Simulation summary

According to MACE-MPA-0 (machine-learned potential), NbPtCuAl in F-43m has a C11 of 171.3 GPa, a C12 of 178.9 GPa and a C44 of 70.34 GPa.
At the PBEsol level, Ag4Se3 in I41/amd shows an electronic density of states near the Fermi level (within about 0.4 eV) of 0.360 states/eV per atom, a C11 of 52.33 GPa, a C12 of 32.76 GPa, a C13 of 54.41 GPa, a C33 of 103.1 GPa and a C44 of -4.08 GPa.
At the HSE06 level, CoNiSn₄ in R-3m shows a lowest Γ-point phonon frequency excluding acoustic modes (imaginary reported as negative) of 79.77 cm⁻¹.
According to PET-MAD-S 1.6 (machine-learned potential), CsRbLi₂Hg₂Te₄ in Cmm2 has a cell volume per atom of 36.1 Å³/atom.
At the optB88-vdW+SOC level, VFeCoSi in F-43m shows a theoretical band gap of 0.00 eV.
At the PBEsol level, CsTaN₂ in Fd-3m (on the lattice of CsVN2) (remark: without LO-TO splitting) shows a highest optical phonon frequency at Γ of 1458 cm⁻¹.
According to PBEsol, Cu₂Al₂S₂TeSe in P1 has an E_form of -0.62 eV atom⁻¹.
At the PBEsol level, Ta10MoW in C2/m (-1.5% biaxial strain in the (001) plane) (remark: without LO-TO splitting) shows a highest optical phonon frequency at Γ of 208 cm⁻¹.
At the HSE06 level, LaZnAl in P4/nmm shows an electronic density of states near the Fermi level (within about 0.2 eV) of 0.678 states/eV per atom.
According to HSE06, NaGaVO₄ in I-4 has a theoretical band gap of 2.56 eV.
As measured, HfSiO4 (I41/amd) has a thermal conductivity of 11 W/(m K) (polycrystal, 295 K) and a thermal conductivity of 13.3 W/(m K) (polycrystal, 97.6% dense, 303 K, laser flash and hot disk). According to PET-OMat-S (machine-learned potential), HfSiO₄ (hafnium(IV) silicate) in I4₁/amd has a directionally averaged lattice thermal conductivity κL at 300 K of 17.34 W m⁻¹ K⁻¹, a κL (⊥ c, 300 K) of 16.08 W m⁻¹ K⁻¹, a c-axis lattice thermal conductivity at 300 K of 19.86 W m⁻¹ K⁻¹ and a κl,avg (300 K, no isotope scattering) of 17.46 W m⁻¹ K⁻¹.
According to LAK, BaCaBeN₂ in Cmcm has an E_form of -0.87 eV atom⁻¹.